| crystal | space group | system | method | remark | result | measured |
|---|---|---|---|---|---|---|
| MgZnSSe(11-20) slab | P3m1 | t_film = 10.1 Å | SCAN | - | electron affinity 3.4 eV | - |
| AlNbN2Br2 | Pm | - | HSE06@PBE | - | theoretical band gap 2.3 eV | - |
| WMoSeTe3 | P-3m1 | Bi_Te defect (site 2 of 3), 1 in every 18 substituted | SevenNet-l3i5 (machine-learned potential) | doubtful: it includes the strain energy of another functional's geometry | substitution energy 1.1 eV | - |
| ordered Hf0.75Zr0.25O2 | P-42m | Sc_Hf defect (site 2 of 2), 1 in every 6 substituted | DFT (PBEsol) | - | lattice constant a 5.060 Å; lattice constant c 5.099 Å; change in volume per atom 0.129 % | - |
| ordered Zr0.75Ti0.25C | Pm-3m | B_C defect (next to 6 Zr), 1 in every 16 substituted | DFT-LDA | - | density of states within about 0.4 eV of the Fermi level 0.185 states/eV per atom | - |
| ordered Si0.5Ge0.5(11-20) slab | P-3m1 | H-terminated 7.9 Å slab | DFT (PBE) | - | theoretical smallest direct gap 1.671 eV | - |
| In2AlGa3N6 | Cm | - | PBEsol+D3(BJ) | - | formation energy -0.7 eV/atom | - |
| ordered InTe0.5Se0.5 | Cm | 2D sheet, 2 monolayers | rev-vdW-DF2 | - | ionization potential 5.5 eV | - |
| HfBr4 | P2/c | - | DFT-LDA | doubtful: it includes the strain energy of another functional's geometry | formation energy -1.7 eV/atom | HfBr4 (Pa-3): formation enthalpy -767.3 kJ/mol (298.15 K) |
| hexagonal GeSb2Te4 | R-3m | Te_Ge^× defect, 28-atom simulation cell, with respect to the elemental phases | DFT (PBE) | - | formation energy 0.2 eV | - |
| In2NAs | P-4m2 | V_As^× defect, 32-atom simulation cell, with respect to the elemental phases | DFT (PBEsol) | - | formation energy 0.0 eV | - |
| Hf2TiSi3C6 | Cm | - | DFT (PBEsol) | doubtful | electron effective mass 0.89 m_e | - |
| Ga3PAsSb | P3m1 | Sn_Ga defect (next to 1 As and 3 P), 1 in every 12 substituted | PET-OMat-S (machine-learned potential) | - | substitution energy 0.8 eV | - |
| TiZn | - | (110) thin film, about 9 Å thick, with aluminum in place of the outermost zinc | DFT (PBE) | - | density of states within about 0.2 eV of the Fermi level 0.843 states/eV per atom; spin polarisation near the Fermi level -12.34 %; largest spin moment on one atom 0.413 μB | - |
| α-GeSe | Pnma | 2D sheet, 2 monolayers | revPBE | - | electron affinity 3.4 eV | GeSe (Pnma): electron affinity 4.27 eV (ionisation energy less the band gap) |
| Li2TaNbO6(11-20) slab | R-3 | t_film = 5.2 Å | DFT (PBEsol) | - | theoretical band gap 3.4 eV | - |
| SbTe2 | P-3m1 | neutral Te-on-Sb antisite, 27-atom cell, Te-rich | MACE-MPA-0 (machine-learned potential) | doubtful: it relaxed to a cell whose proportions differ from the given one's by over 8% | formation energy 0.0 eV | - |
| ZrGeTe4(110) slab | Cmc21 | t_film = 11.5 Å | HSE06@PBE | - | ionization potential 5.0 eV | - |
| ordered Sn0.1Si0.4Ge0.5 | Cm | - | DFT (PBEsol) | - | density of states within about 0.4 eV of the Fermi level 0.077 states/eV per atom | - |
| Al6SbAs5 | P31m | (10-10) surface, 12.2 Å film | SCAN | - | ionization potential 5.5 eV | - |
| Ba2CaMoO6 | I4/m | neutral Mo vacancy, 40-atom cell, from the pure elements | r2SCAN meta-GGA | doubtful: it includes the strain energy of another functional's geometry | formation energy 17.6 eV | - |
| Ta3Mo3N4 | P4mm | - | r2SCAN meta-GGA | - | density of states within about 0.4 eV of the Fermi level 0.306 states/eV per atom | - |
| tetragonal scheelite BiVO4 | I41/a | - | PET-OMat-S (machine-learned potential) | - | volume 13 Å³/atom | BiVO4 (Pbcn): volume 13.46 Å³/atom (diffraction) |
| ordered Ge0.125Si0.875 | Pm | V_Si^× defect (site 4 of 7), 32-atom simulation cell, Ge-rich chemical potentials | SCAN | doubtful: it includes the strain energy of another functional's geometry | formation energy 4.5 eV | - |